Within r²SCAN, SrCu2P2 (space group I4/mmm) is found to have a V/N of 16.7 A^3/atom.
Within r²SCAN, LiFeAlSi (space group F-43m) is found to have a V/N of 11.9 A^3/atom.
AuCu3-type LaBi3 was studied in PBEsol, where its V/N equals 30.1 A^3/atom.
Within r²SCAN+rVV10, Tb2ZnSb4 (space group P-4m2) is found to have a V/N of 26.0 A^3/atom.
Within PBEsol, Na3SbS4 (space group I-43m) is found to have a V/N of 22.5 A^3/atom. Measurements on Na3SbS4 (P-421c) find a volume of 23.39 Å³/atom (diffraction).
Within r²SCAN+rVV10, (H3O)Ge2H2Br (space group P3m1) is found to have a V/N of 14.8 A^3/atom.
Within r²SCAN+rVV10, AgCdScI6 (space group P312) is found to have a V/N of 35.4 A^3/atom.
BeGeF4 (space group P21) was studied in r²SCAN, where its V/N equals 13.4 A^3/atom.
Within HSE06, NaScTi2O6 (space group Pmn21) is found to have a V/N of 10.3 A^3/atom.
RbSO2F (space group P21/m) was studied in r²SCAN+rVV10, where its V/N equals 18.4 A^3/atom. In the lab, it shows a volume of 19.16 Å³/atom (diffraction).
Within r²SCAN+rVV10, TeSeO4 (space group P21) is found to have a V/N of 14.1 A^3/atom. Experimentally, TeSeO4 (P1) has a volume of 15.14 Å³/atom (diffraction).
Within r²SCAN+rVV10, K7NaSe3 (space group P63mc) is found to have a V/N of 35.8 A^3/atom.
Y4Rh9Ge5 (space group R-3m) was studied in r²SCAN, where its V/N equals 17.0 A^3/atom.
Lu2O(CO3)2 (space group P42/m) was studied in r²SCAN, where its V/N equals 14.5 A^3/atom.
KCu4AuS2 (space group P4/mmm) was studied in r²SCAN, where its V/N equals 18.4 A^3/atom.
Within r²SCAN, Tl2InCrI6 (space group R-3) is found to have a V/N of 40.8 A^3/atom.